Calculations on Cd1 S4 Te1 Zn4 (space group R3m) with DFT-r2SCAN (remark: without LO-TO splitting) yield an ω_max(Γ) of 336 1/cm.
Calculations on MoSi2-type Ti2Pd (space group I4/mmm) (-0.75% uniaxial strain along [100]) with DFT-HSE06 (remark: without LO-TO splitting) yield an ω_max(Γ) of 329 1/cm.
With DFT-r2SCAN, we obtain for Ge1 Si2 Sn2 (space group R3m) (-0.8% [0001] uniaxial strain) (remark: without LO-TO splitting) an ω_max(Γ) of 412 1/cm.
With DFT-PBEsol, we obtain for Ge4C (space group R3m) (+3% biaxial strain in the (0001) plane, other dimensions held) (remark: without LO-TO splitting) an ω_max(Γ) of 618 1/cm.
Measurements on unstrained SiS2 (bulk chain structure of edge-sharing tetrahedra, Ibam) find a highest zone-centre phonon of 630 cm⁻¹ (Raman). Calculations on CdI2-type SiS2 (space group P-3m1) (-0.5% [11-20] uniaxial strain) with r²SCAN+D3(BJ) (remark: without LO-TO splitting) yield an ω_max(Γ) of 581 1/cm.
With DFT-r2SCAN, we obtain for TiPdCuIn (space group F-43m) (remark: without LO-TO splitting) an ω_max(Γ) of 203 1/cm.
Calculations on SrPt3P (space group I4mm) with MACE-MPA-0 (machine-learned potential) (remark: without LO-TO splitting) yield an ω_max(Γ) of 362 1/cm.
With DFT-PBEsol, we obtain for Cd1 Ir1 Rh1 Ti1 (space group F-43m) (remark: without LO-TO splitting) an ω_max(Γ) of 209 1/cm.